optB86b-vdW run on Pt2Pd2Hg [Immm] finished: computed Eg = 0.00 eV
HSE06 run on Sc4Te5S [P-1] finished: computed Eg = 0.45 eV
AM05 run on Sn3SiGe4 [Cm], +1.5% [001] uniaxial strain finished: computed Eg = 0.00 eV
HSE06+D3(BJ) run on HfTiSe3Te [P3m1] finished: computed Eg = 0.00 eV
BLYP run on V3Pd2 [I4/mmm] finished: computed Eg = 0.00 eV
HSE06 run on GaAlN2 [R3m], (10-10) in-plane biaxial strain of +1% finished: computed Eg = 3.72 eV
HLE17 run on zincblende SiGe [F-43m], +0.75% [110] uniaxial strain finished: computed Eg = 1.20 eV [experiment: Si0.5Ge0.5 (alloy, amorphous): optical gap = 1.45 eV (film, hydrogenated a-Si,Ge:H, about 50 at.% Ge, glow discharge, Tauc plot)]
rVV10 run on Hf2CrMn2Fe [C2/m] (remark: doubtful) finished: computed Eg = 0.00 eV
HSE06 run on Au2SnGeAs2 [P1] finished: computed Eg = 0.33 eV
MGGAC run on CsNa2CeCl6 [R3] finished: computed Eg = 1.81 eV
HSE06 run on InAlWO6 [P-31c], +3% biaxial strain in the (0001) plane finished: computed Eg = 3.79 eV
DD-r2SCANH run on Fr2S3 [Cmc21] finished: computed Eg = 3.46 eV
DD-RSH-CAM run on MgBe2ZnSe3S [Cm] finished: computed Eg = 4.05 eV
PBEsol run on FePdCu2 [P4mm], +1% [100] uniaxial strain finished: computed Eg = 0.00 eV
PBEsol run on ZrMoGe2Si2 [C2/m] finished: computed Eg = 0.00 eV
rSCAN run on Ge6SSeTe4 [P3m1], (0001) in-plane biaxial strain of -3% finished: computed Eg = 0.00 eV
HSE12s run on AlBNP [Pmc21], (001) in-plane biaxial strain of +1% finished: computed Eg = 1.54 eV
HSE12s run on Nb4Pt [I4/m] finished: computed Eg = 0.00 eV
vdW-DF2 run on L12-ordered Pt3Co finished: computed Eg = 0.00 eV
HSE06+D3(BJ) run on YLu2F3Br6 [C2/m] finished: computed Eg = 4.84 eV
HSE06 run on LaGaSi2 [P-3m1] finished: computed Eg = 0.00 eV
HSE06 run on half-Heusler YPdSb finished: computed Eg = 0.46 eV
r2SCANh run on Hf2SnSSe5 [Cm], +2% [010] uniaxial strain finished: computed Eg = 0.73 eV
SCC-DFTB (tight binding) run on hexagonal diamond Si [P63/mmc] finished: computed Eg = 1.26 eV [experiment: band gap = 1.2 eV (4-layer polytype, optical transmission)]